Simulation summary

PBEsol gives IrRhAg2 [P3m1] an E_f of 0.2 eV/atom.
PBEsol predicts that ordered Ga0.5Al0.5N [R-3m] (biaxially strained by +2% in the (11-20) plane) has a compression modulus of 214 GPa.
r2SCAN gives TaNbC2 [P-3m1] a bulk resistivity at room temperature of 31 μΩ cm.
PBEsol gives GaSbBP3 [P3m1] a ρ_calc of 4.249 g cm⁻³, a mean NN distance of 2.199 Å, a unit-cell parameter a of 3.458 Å, a unit-cell edge length c of 11.14 Å and a mean Sb-site bond distance (CN = 4) of 2.775 Å.
non-SCC DFTB (tight binding) predicts that O2Si [I4_1/amd] has a total energy with respect to the rutile-type structure of 148.7 meV atom⁻¹.
LAK gives rhombohedral perovskite KNbO3 (biaxially strained by -2.25% in the (0001) plane) an electron band mass of 0.94 m0.
optB88-vdW gives In2LiPd [Fm-3m] a D(E) averaged from about 0.2 eV below to about 0.2 eV above EF of 0.284 states/eV per atom and a mean Fermi velocity ⟨vF⟩ of 10.91 10⁵ m/s.
PBE+D4 gives NaTl-type AlLi (+1.5% axial strain in the [111] direction) a mean atomic volume of 16 Å³/atom.
PBEsol gives Al4Co3Ru [Im-3m] a compression modulus of 200 GPa.
PBE gives C2HfSi [R3m] (under biaxial strain of +2.4% in the (0001) plane, other dimensions fixed) (remark: doubtful) a harmonic average of the effective mass of holes over crystal directions of 1.119 m0.
PBEsol gives AgAl3 [R-3m] (using the NiAl3 cell parameters) a mean NN distance of 2.617 Å and a mean Ag-site bond distance (CN = 6) of 2.618 Å.
PBEsol predicts that In2Li3 [R-3m] has a D(E) averaged from about 0.2 eV below to about 0.2 eV above EF of 0.208 states/eV per atom, a GH of 24.11 GPa, a polycrystalline Young's modulus (Hill) of 58.61 GPa, an elastic stiffness c11 of 84.42 GPa, an elastic stiffness c12 of 15.94 GPa and an elastic stiffness c13 of 6.57 GPa.
WC predicts that double perovskite Cs2F6InNa has a theoretical electronic band gap of 5.5 eV.
PBE predicts that NbRuPtIr [P4mm] (remark: doubtful: it includes the strain energy of another functional's geometry) has an E_f of -0.2 eV/atom.
PET-OMAD-S (machine-learned potential) predicts that calcite CCaO3 has a mean atomic volume of 12 Å³/atom. Measurements on CCaO3 (R-3c) find a volume of 12.27 Å³/atom (diffraction).
PBEsol predicts that HgS [P3_121] has a compression modulus of 67 GPa. When it is measured, the bulk modulus is 19.4 GPa (powder, high-pressure X-ray diffraction to 20 GPa).
PBEsol gives CaF2 [Fm-3m] (using the CdF2 cell parameters) a mean NN distance of 2.328 Å and a mean Ca-site bond distance (CN = 8) of 2.328 Å.
PET-OMat-S (machine-learned potential) gives WC-type MoP (under biaxial strain of +4.5% in the (10-10) plane, other dimensions fixed) an energy difference ΔE with respect to the unstrained lattice of 90.60 meV atom⁻¹ and an average in-plane normal stress (+ tensile, − compressive) of 19.96 GPa.
AM05 predicts that ordered Ba0.875Sr0.125 [Fm-3m] has an E_f of 0.1 eV/atom.
PET-OMAD-S (machine-learned potential) predicts that B2 OsTi has a compression modulus of 234 GPa.
HSE06@PBE predicts that SeZn has a theoretical electronic band gap of 2.4 eV. As measured, it has a band gap of 2.8 eV (cubic).
PET-OMat-S (machine-learned potential) gives Mo3Al [Pm-3m] a GH of 45.03 GPa, a polycrystalline Young's modulus (Hill) of 125.9 GPa, an elastic stiffness c11 of 227.8 GPa, an elastic stiffness c12 of 192.8 GPa, an elastic stiffness c44 of 83.01 GPa and a polycrystalline Poisson's ratio ν (Hill average) of 0.397.
WC predicts that Lu2VPO8 [I-4m2] has a harmonic average of the effective mass of holes over crystal directions of 5.545 m0.
PBEsol gives delafossite CuLaO2 [R-3m] a mean atomic volume of 18 Å³/atom. When it is measured, the volume is 18.10 Å³/atom (diffraction).